When W3Te5S (Cm) is calculated with rVV10, the highest zone-centre vibration of the computed cell is 339.9 cm⁻¹ and the energy of mixing from WS2 and WTe2 in the R3m structure is 16.20 meV/atom.
When Ca2SiGeO6 (Pmc21) is calculated with r2SCAN, the calculated smallest direct gap is 4.812 eV.
When 1T-TaSe2 (P-3m1) (ε_[11-20] = +1.6%, uniaxial) is calculated with rVV10 (remark: without LO-TO splitting), the highest zone-center phonon is 247 cm⁻¹.
We ran MACE-MPA-0 (machine-learned potential) on Na3TeO4Cl (P-43m) and found that its longitudinal speed of sound in a polycrystal is 3.529 km/s, its transverse speed of sound in a polycrystal is 1.452 km/s and its elastic Debye temperature is 185.6 K.
We ran r2SCAN+D3(BJ) on Hf2SnGeO8 (C222) and found that its formation energy is -2.7 eV per atom.
We ran LDA on WInO4 (Cmmm) (+1% equibiaxial strain in (001)) and found that its volume is 12 Å³ per atom.
When AgGeBi (P3m1) (keeping the AuGeBi lattice) is calculated with LDA, the density of states within about 0.2 eV of the Fermi level is 0.454 states/eV per atom and the mean Fermi velocity is 9.636 10⁵ m/s.
We ran PET-OMat-S (machine-learned potential) on SrPb3Se4 (Cmmm) and found that its volume is 30 Å³ per atom.
When NaAuI2 (P63/mmc) is calculated with r2SCAN, the formation energy is -0.8 eV per atom.
When Zr8FeNiCo2 (P422) is calculated with WC, the density of states within about 0.4 eV of the Fermi level is 1.176 states/eV per atom.
We ran r2SCAN on Hf2NiSn3 (R-3m) (remark: without LO-TO splitting) and found that its highest zone-center phonon is 261 cm⁻¹.
We ran PBEsol on Mg2Cd3S3Te2 (R3m) (ε_[11-20] = +1.6%, uniaxial) and found that its volume is 28 Å³ per atom.
When Ba4Tl3InP4 (Cm) is calculated with LDA (remark: doubtful: it includes the strain energy of another functional's geometry), the formation energy is -0.7 eV per atom.
We ran PBEsol on ZrCu4Sn (F-43m) and found that its volume is 15 Å³ per atom.
When BaVBiO6 (P312) is calculated with PBEsol+U, the volume is 16 Å³ per atom.
In experiments on BeTe (F-43m), the highest zone-centre phonon is 461 cm⁻¹ (film, Raman scattering). When BeTe (P42/mnm) is calculated with PBEsol (remark: without LO-TO splitting), the highest zone-center phonon is 511 cm⁻¹.
When HfNb5C3N3 (P3m1) is calculated with HSE06, the calculated band gap is 0.0 eV.
Measurements on Al4CO4 (Cmc21) find a volume of 12.46 Å³/atom (diffraction). When Al4CO4 (Cmc21) is calculated with PBEsol, the volume is 12 Å³ per atom.
We ran r2SCAN+SOC on CrB-type NbB (Cmcm) (+3% equibiaxial strain in (010)) and found that its density of states within about 0.2 eV of the Fermi level is 0.218 states/eV per atom, its mean Fermi velocity is 5.638 10⁵ m/s, its energy relative to the unstrained cell is 38.08 meV/atom and its mean in-plane stress, positive in tension is 16.95 GPa.
We ran PBEsol on TiNb5 (Cmmm) (under 5 GPa) and found that its density of states within about 0.2 eV of the Fermi level is 1.509 states/eV per atom.
When Hg3NBr3 (Pm) (keeping the Hg3NI3 lattice) is calculated with r2SCAN+rVV10, the calculated smallest direct gap is 0.628 eV.
We ran PBEsol on Ba2AuAs (Fm-3m) and found that its formation energy is -0.9 eV per atom.
We ran N12 on PbCdSn2Se4 (Pmmm) and found that its volume is 26 Å³ per atom.
When In2Al3As5 (I-4m2) (under 3 GPa) is calculated with PBEsol, the volume is 24 Å³ per atom.
We ran PET-OMAD-S (machine-learned potential) on TlGaS2 (I4/mcm) and found that its bulk modulus is 29 GPa.
In the lab, Ta2O5 (Pmmm) shows a volume of 12.73 Å³/atom (diffraction). When Ta2O5 (Pmmn) is calculated with HSE06, the volume is 14 Å³ per atom.
We ran PBEsol on Ti2Mo2C3N (Cmmm) and found that its bulk modulus is 302 GPa.
We ran PET-OMAD-S (machine-learned potential) on ScInN2 (R-3m) and found that its shear modulus (Hill average) is 102.8 GPa, its Young's modulus (Hill average) is 258.6 GPa, its elastic constant C11 is 353.4 GPa, its elastic constant C12 is 110.0 GPa, its elastic constant C13 is 87.64 GPa and its elastic constant C33 is 328.9 GPa.
When BaCaPdCd (R3m) is calculated with PBEsol, the calculated band gap is 0.0 eV.
We ran r2SCAN on Ba2SrRuSe6 (R-3) (remark: doubtful) and found that its lowest optical phonon at the zone centre (negative if imaginary) is -56.88 cm⁻¹.
In experiments on unstrained YNi2Si2 (I4/mmm), the volume is 14.97 Å³/atom (diffraction). When YNi2Si2 (I4/mmm) (+1% equibiaxial strain in (110)) is calculated with PBEsol, the volume is 15 Å³ per atom.
We ran r2SCAN on Hf3TaO (Pm-3m) (remark: without LO-TO splitting) and found that its highest zone-center phonon is 480 cm⁻¹.